When Ga$_2$ScN$_3$ in Imm2, No. 44 is calculated with PET-OMat-S (machine-learned potential), the volume is 12.7 A^3/atom.
When CsInC2S6 in R-3 is calculated with PBEsol, the volume is 25.8 A^3/atom.
We ran optB88-vdW on InCuIrZr in F$\bar{4}$3m, No. 216 and found that its volume is 17.3 A^3/atom.
We ran HSE06 on Sr$_3$GeO in Imma, No. 74 and found that its volume is 25.8 A^3/atom. In the lab, Sr3GeO (Pnma) shows a volume of 25.73 Å³/atom (diffraction).
When Pd7Hg in Fm-3m is calculated with HISS+SOC, the volume is 15.5 A^3/atom.
We ran MACE-MPA-0 (machine-learned potential) on CaNiSn3 in I4mm and found that its volume is 24.5 A^3/atom.
When Nb$_3$W$_5$ in P$\bar{4}$m2, No. 115 is calculated with HSE06, the volume is 16.8 A^3/atom.
When Hg2Be3S2Te3 in Imm2 is calculated with BEEF-vdW, the volume is 24.4 A^3/atom.
We ran r2SCAN on Zn$_2$La$_7$Ca in Amm2, No. 38 and found that its volume is 33.6 A^3/atom.
We ran r2SCAN on Mn$_2$MoO$_6$ in P$\bar{3}$1m, No. 162 and found that its volume is 9.9 A^3/atom.
When ReTaS$_3$Se in P3m1, No. 156 is calculated with r2SCAN+D3(BJ), the volume is 19.3 A^3/atom.
We ran PBEsol on BeMg$_2$STe$_2$ in Imm2, No. 44 and found that its volume is 25.7 A^3/atom.
When Ca2SnGeS4 in P2/m is calculated with HSE06, the volume is 23.1 A^3/atom.
We ran r2SCAN+rVV10 on Pt$_2$WSSe$_5$ in P3m1, No. 156 and found that its volume is 21.2 A^3/atom.
When Co$_2$LaGeSi in I4mm, No. 107 is calculated with PBEsol, the volume is 16.0 A^3/atom.
When FeSi2 in Fm-3m (-1% biaxial strain in the (111) plane) is calculated with HSE06, the volume is 12.5 A^3/atom. Experimentally, unstrained FeSi2 (P4/mmm) has a volume of 12.88 Å³/atom (diffraction).
When FeRbSe$_2$ in C2/c, No. 15 (biaxial ε$_∥$ = -0.8%, (010) plane) is calculated with HSE06, the volume is 31.3 A^3/atom.
When rock-salt calcium monotelluride (biaxial ε$_∥$ = +3%, (110) plane) is calculated with vdW-DF-cx, the volume is 33.1 A^3/atom. Experiment gives unstrained CaTe (Fm-3m) a volume of 31.93 Å³/atom (diffraction).
When CdBeO$_2$ in I$\bar{4}$2d, No. 122 is calculated with r2SCAN, the volume is 10.4 A^3/atom.
We ran r2SCAN on Al$_7$As$_5$Sb$_2$ in I$\bar{4}$m2, No. 119 and found that its volume is 24.7 A^3/atom.
We ran r2SCAN on Rh$_2$RuHfB in P4/mmm, No. 123 and found that its volume is 13.7 A^3/atom.
When Ti$_2$GeO in R3m, No. 160 is calculated with r2SCAN, the volume is 12.7 A^3/atom.
When Cu in Fm-3m (+1% biaxial strain in the (110) plane) is calculated with EAM (force field), the volume is 11.9 A^3/atom. When unstrained Cu (Fm-3m) is measured, the volume is 11.81 Å³/atom (diffraction).
We ran WC on YPtAs in P63mc and found that its volume is 19.8 A^3/atom.